DFT results

compound & space group & system & functional & remark & result & experiment \\
\hline
CsLaZnTe3 & Cmcm, #63 & - & DD-r²SCANH with spin-orbit coupling & - & Eg^dir − Eg (DD-r2SCANH) 0.03 eV & - \\
ScGa7N8 & Cm, #8 & - & r²SCAN+rVV10 & - & compression modulus 191 GPa & - \\
LiTi2Ir3 & P4/mmm, #123 & (110) face & r²SCAN & - & WF 4.45 eV & - \\
delta′-SrSiO3 & P21/c & N on O's site & the study of a defect (r²SCAN, against HSE06's band edges) & - & defect formation energy at mid-gap under the most favorable growth conditions 1.24 eV & - \\
RbAg3Cu4Al8Te16 & I-4, #82 & - & HSEsol & - & volume per atom 29.3 Å³/atom & - \\
Cu2GeTeS2 & Imm2, #44 & - & r²SCAN+rVV10 & - & compression modulus 75 GPa & - \\
BaCu & R-3m, #166 & - & r²SCAN+rVV10 & - & shear modulus μ 8 GPa; E-modulus 21 GPa & - \\
wurtzite zinc telluride & P63mc, #186 & - & r²SCAN+rVV10 & - & formation energy per atom -0.53 eV/atom & ZnTe (F-43m): formation enthalpy = -28.1 kcal/mol, or -0.609 eV/atom (298 K) \\
TaSeS & P3m1, #156 & - & r²SCAN+rVV10 & - & volumetric mass density 7.79 g/cm³; energy above the convex hull of competing phases 33 meV/atom; cohesive energy 5.75 eV/atom; D(EF) 0.52 per eV per atom & - \\
Sc7Pd2Te2 & Imm2 & - & r²SCAN & - & volumetric mass density 5.24 g/cm³; energy above the convex hull of competing phases 9 meV/atom; cohesive energy 4.56 eV/atom; D(EF) 0.82 per eV per atom & - \\
Ga2AlN3 & Cmc21 & - & HSE & - & HSE06 bulk modulus 204 GPa; shear modulus (HSE06) 121 GPa; Young's modulus E from the HSE06 hybrid functional 302 GPa & - \\
MgHgO2 & R-3m & - & HSE & - & computed smallest valence-to-conduction band separation at the same k-point 3.67 eV; bandgap calculated with spin–orbit coupling (SOC) 3.08 eV & - \\
Al2BiSb & I-42d, #122 & start: r²SCAN & GW (G₀W₀@r²SCAN) & - & computed electronic band gap 1.68 eV & - \\
SrZnOTe & P63mc, #186 & - & r²SCAN+rVV10 & - & volumetric mass density 5.32 g/cm³; energy above the convex hull of competing phases 12 meV/atom; cohesive energy 4.06 eV/atom & - \\
SrCd2 & P6/mmm, #191 & - & r²SCAN+rVV10 & - & volume per atom 28.9 Å³/atom & SrCd2 (Imma): volume = 28.46 Å³/atom (diffraction) \\
BaPb2Bi2 & R-3m, #166 & - & r²SCAN+rVV10 & - & formation energy per atom -0.49 eV/atom & - \\
ZnInAlS4 & I-4 & - & r²SCAN+rVV10 & - & formation energy per atom -1.01 eV/atom & - \\
CuCd2GaS4 & I-42m, #121 & neutral Cd vacancy defect (VCd) & r²SCAN & unsure & M_tot(with vacancy) − M_tot(pristine) 0.00 μ_B & - \\
Lu6WO12 & R-3, #148 & - & r²SCAN+rVV10 & - & magnetization M 0.00 μ_B/atom & - \\
PbCo7B16O32 & C2, #5 & - & r²SCAN+U & - & shear modulus μ 72 GPa; E-modulus 187 GPa & - \\
SrZn2As2 & P-3m1, #164 & - & an optimally tuned hybrid with spin-orbit coupling & - & computed electronic band gap 1.13 eV & - \\
Cu2Al2TeS3 & C2 & interstitial N & the study of a defect (r²SCAN, against HSE06's band edges) & - & defect formation energy at mid-gap under the most favorable growth conditions 3.28 eV; interstitial formation energy at mid-gap (elemental reference) 1.53 eV & - \\
scheelite-type calcium molybdate & - & - & G₀W₀@r²SCAN & - & computed fundamental band gap from G₀W₀ 5.68 eV & band gap = 3.87 eV (powder, optical band gap) \\
NiPt3Si4 & P21/m & interstitial He & r²SCAN & - & He binding energy (one added atom) -2.94 eV; ΔV on adding one He atom 5.5 Å3; M_tot(host cell + one He atom) − M_tot(host cell) 0.00 μ_B & - \\